B3 beryllium sulphide, +1% equibiaxial strain in (110) | DSH | calculated electronic band gap: 4.59 eV; vs experiment: unstrained BeS (F-43m): band gap = 5.5 eV
Ba2WO5 (barium tungsten oxide) (Pnma), +2.4% uniaxial strain parallel to [100] | DFT-HSE06 | calculated electronic band gap: 4.32 eV; vs experiment: unstrained Ba2WO5 (Pnma): band gap = 3.9 eV (powder, UV-vis diffuse reflectance)
FrInS2 (C2/c) | r2SCAN+D3(BJ) | calculated electronic band gap: 2.81 eV
HfW2N3 (hafnium tungsten nitride) (R32) | SCAN | calculated electronic band gap: 0.00 eV
CaMgGe (calcium magnesium germanide) (F-43m) | GW (G0W0 from r2SCAN) | calculated electronic band gap: 1.20 eV
NbZr3 (Pmm2) | sX-LDA | calculated electronic band gap: 0.00 eV
BaRh2P2 (barium rhodium phosphide) (I4/mmm) | LDA (VWN) | calculated electronic band gap: 0.00 eV; vs experiment: band gap = 0 eV (a metal, no gap)
SnMg4S3Se2 (Imm2) | DFT-r2SCAN | calculated electronic band gap: 1.09 eV
La3LuO6 (lanthanum lutetium oxide) (P3m1), under uniaxial strain of +3.6% in the [0001] direction, other dimensions fixed | DFT-HSE06 | calculated electronic band gap: 5.32 eV
L12 Pd3Ti, +2% equibiaxial strain in (001) | WC | calculated electronic band gap: 0.00 eV
ScGe2NbO6 (Amm2) | LAK | calculated electronic band gap: 3.33 eV
NaCuZnSnSe4 (I-4) | DFT-HSE06 | calculated electronic band gap: 1.34 eV